{"compound": "tetragonal Cd2Pb3S5", "space_group": "I4/mmm", "system": "+1.5% (100) biaxial strain", "method": "r2SCAN+rVV10", "hole effective mass (harmonic mean over directions) [m_e]": 0.239, "strain-induced change in total energy [meV/atom]": 3.767, "average in-plane stress (tensile positive) [GPa]": 1.657}
{"compound": "tetragonal HfAg2BeS4", "space_group": "I-42m", "method": "GGA-PBEsol", "elastic tensor component C33 [GPa]": 84.82, "elastic tensor component C44 [GPa]": 8.54, "Poisson's ratio (Voigt–Reuss–Hill average)": 0.429, "v_L (polycrystal) [km s⁻¹]": 4.052, "transverse sound velocity v_t of the polycrystalline aggregate [km s⁻¹]": 1.431, "elastic Debye temperature θ_D [K]": 177.2}
{"compound": "tetragonal AgSc2CSn", "space_group": "P4/mmm", "method": "GGA-PBEsol", "elastic tensor component C33 [GPa]": 185.0, "elastic tensor component C44 [GPa]": 50.83, "Poisson's ratio (Voigt–Reuss–Hill average)": 0.260, "v_L (polycrystal) [km s⁻¹]": 5.476, "transverse sound velocity v_t of the polycrystalline aggregate [km s⁻¹]": 3.119, "elastic Debye temperature θ_D [K]": 397.9}
{"compound": "rhombohedral Sc6SnTe10", "space_group": "R-3m", "system": "+1.5% (0001) biaxial strain", "method": "PET-OMAD-S+D3(BJ) (machine-learned potential)", "strain-induced change in total energy [meV/atom]": 3.100, "average in-plane stress (tensile positive) [GPa]": 1.200}
{"compound": "CsCl-type AlIr", "system": "+1.5% (111) biaxial strain", "method": "r2SCAN+rVV10", "volume per atom [Å³ per atom]": 13.6}
{"compound": "tetragonal BiNiPbF", "space_group": "P4/nmm", "method": "OFR2", "DOS within ~0.2 eV of E_F [states/eV per atom]": 0.640}
{"compound": "Mg2SiO4", "space_group": "P-3m1", "experiment": "Mg2SiO4 (Pnma): volume 10.37 Å³/atom (diffraction)", "method": "GGA-PBEsol", "volume per atom [Å³ per atom]": 10.5}
{"compound": "tetragonal Al5NbTa2", "space_group": "I4/mmm", "method": "TM", "DOS within ~0.2 eV of E_F [states/eV per atom]": 0.356}
{"compound": "tetragonal K2SCl4I2", "space_group": "I4/mmm", "method": "LDA", "theoretical band gap [eV]": 0.72}
{"compound": "hexagonal SnTe2", "space_group": "P63mc", "system": "uniaxial [0001] strain of -3%", "method": "r2SCAN+D3(BJ)", "volume per atom [Å³ per atom]": 31.2}
{"compound": "hexagonal NbLiS2", "space_group": "P-6m2", "method": "PET-OMat-S (machine-learned potential)", "heat of formation [eV/atom]": -1.29}
{"compound": "orthorhombic ordered HgS0.25Se0.75", "space_group": "Amm2", "method": "PET-OMat-S (machine-learned potential)", "volume per atom [Å³ per atom]": 29.8}